cubic Laves phase NdIr$_2$ was studied in DFT-PBEsol (remark: doubtful), where its V/N equals 17.8 Å3/atom. When it is measured, the volume is 18.33 Å³/atom (diffraction).
Within DFT-PBEsol, In3Al2P3As2 in R3m (at 1.5 GPa) is found to have a V/N of 23.8 Å3/atom.
Within AM05, NaK$_2$Rb$_2$F$_5$ in C2/m is found to have a calculated smallest direct gap of 5.980 eV.
Within DFT-PBEsol, Ti$_2$SiGeO$_8$ in I$\bar{4}$m2 (in the Hf$_2$SiGeO$_8$ lattice) is found to have a lowest q = 0 optical phonon frequency ν$_{opt}$ (minus sign if imaginary) of 60.00 cm-1.
Sc$_2$GeTe in R3m was studied in DFT-PBEsol, where its formation energy per atom equals -1.01 eV/atom.
Sr4BaTe5 in I4/mmm was studied in DFT-PBEsol, where its V/N equals 37.3 Å3/atom.
Ti$_2$N$_2$O in Cmc2$_1$ was studied in hybrid DFT (HSE06), where its calculated VBM–CBM gap equals 3.27 eV.
LiTaO3 in C2/m was studied in hybrid DFT (HSE06), where its calculated VBM–CBM gap equals 5.17 eV. In experiments on LiTaO3 (R3c), the band gap is 4.7 eV.
Within PET-OMat-S (machine-learned potential), Al$_2$B$_2$P$_3$As in P3m1 (sheared by +1.5% between the [0001] and [11$\bar{2}$0] axes) is found to have a strain energy per atom of 0.578 meV per atom and a stress in shear of 0.714 GPa.
Within r2SCAN+rVV10, HfTe2 in P63mc is found to have a V/N of 31.3 Å3/atom.
copper thiogallate (CuGaS$_2$) in P6$_3$/mmc was studied in SevenNet-l3i5 (machine-learned potential), where its elastic tensor component C$_{44}$ equals 4.51 GPa and its Poisson's ratio (Hill) equals 0.381.
Within rev-vdW-DF2, SiTe in Cmc21 is found to have a V/N of 28.2 Å3/atom.
Within r2SCAN+D3(BJ), SeTe$_2$ in P1 (remark: doubtful: the cells may differ in a second way, such as a distortion that only some of them made, so their differences needn't come from the stated change) is found to have a lowest q = 0 optical phonon frequency ν$_{opt}$ (minus sign if imaginary) of 45.91 cm-1.
SiGeS4 in I41/a was studied in DFT (LDA), where its calculated VBM–CBM gap equals 0.95 eV.
Hf$_3$ZrSn$_2$ in P$\bar{4}$m2 was studied in PET-OMAD-S (machine-learned potential), where its lowest q = 0 optical phonon frequency ν$_{opt}$ (minus sign if imaginary) equals 62.76 cm-1.
A15 V$_3$Sn (uniaxial strain ε = -0.5% along [110]) was studied in DFT-PBEsol (remark: without LO-TO splitting), where its highest optical phonon frequency at Γ equals 266 cm-1.
Within hybrid DFT (HSE06), Ti3MoSi2 in Fmm2 (+2% uniaxial strain along [010]) (remark: without LO-TO splitting) is found to have a highest optical phonon frequency at Γ of 476 cm-1.
CaCu5-type SrPt$_5$ ((10$\bar{1}$0) in-plane biaxial strain of -1.2%) was studied in DFT (r2SCAN), where its density of electronic states g(E) within roughly 0.2 eV on either side of the Fermi level equals 0.550 states/eV per atom, its strain energy per atom equals 5.099 meV per atom and its mean in-plane stress (negative in compression) equals -3.817 GPa.
Fe$_2$CoPd$_2$Ni in P4mm was studied in DFT (r2SCAN), where its calculated VBM–CBM gap equals 0.00 eV.
Ba2SrWO6 in Fm-3m (on the lattice of Ba2SrSeO6) was studied in DFT-PBEsol, where its calculated VBM–CBM gap equals 2.95 eV.
Within hybrid DFT (HSE06), KLiSnS$_2$ in C2/m (pressurized to 1 GPa) is found to have a V/N of 25.6 Å3/atom.
TaNi$_2$Sn in Fm$\bar{3}$m was studied in DFT (LDA), where its formation energy per atom equals -0.24 eV/atom.
HfTe in I4$_1$md (sheared by +2.25% between the [110] and [001] axes) was studied in MACE-MPA-0 (machine-learned potential) (remark: without LO-TO splitting), where its highest optical phonon frequency at Γ equals 164 cm-1.
Within LAK, P-Ti$_3$AlC is found to have a V/N of 14.8 Å3/atom.
MgCdBe$_4$Te$_6$ in P3m1 was studied in DFT (r2SCAN), where its density equals 4.932 g/cm^3, its average nearest-neighbour interatomic distance equals 2.500 Å, its unit cell dimension a equals 4.173 Å, its cell length c equals 20.95 Å and its mean distance between the beryllium site and the 4 closest atoms equals 2.506 Å.
Within DFT (r2SCAN), V$_2$Ru in P$\bar{3}$m1 (in the Ta$_2$Ru lattice) is found to have an average nearest-neighbour interatomic distance of 2.733 Å and a mean distance between the vanadium site and the 8 closest atoms of 2.765 Å.
Within rVV10, Sr$_4$SbTe$_2$Cl in I4/mmm (+2.4% biaxial strain in (100), no Poisson relaxation) is found to have a calculated smallest direct gap of 1.171 eV.
Within hybrid DFT (HSE06), Lu$_2$SbO$_2$ in I4/mmm is found to have a bulk modulus K of 83 GPa.
Within DFT (r2SCAN), tetragonal MgFeNi2C in P4/mmm, no. 123 (uniaxial strain ε = -0.5% along [100]) (remark: doubtful; without LO-TO splitting) is found to have a highest optical phonon frequency at Γ of 595 cm-1.
Within DFT (LDA), TiHfSSe3 in P3m1 (at 1.5 GPa) is found to have a calculated VBM–CBM gap of 0.00 eV.
Within DFT (LDA), ScBN$_2$ in P2/m is found to have a density of electronic states g(E) within roughly 0.4 eV on either side of the Fermi level of 0.126 states/eV per atom.
Zn2Al2Se5 in P-3m1 was studied in rVV10, where its elastic tensor component C$_{13}$ equals 16.82 GPa, its elastic tensor component C$_{33}$ equals 61.07 GPa, its elastic tensor component C$_{44}$ equals 12.11 GPa and its Poisson's ratio (Hill) equals 0.291.